With SCAN, we obtain for In3PAs2 [P3m1] (+1.5% biaxial strain in the (0001) plane) (remark: doubtful: the gap is so narrow that the bands may be crossed or inverted) a computed minimum direct energy gap of 0.058 eV. In the lab, unstrained In3PAs2 (alloy, F-43m) shows a band gap of 0.7 eV (0 K, transmission edge and photoluminescence).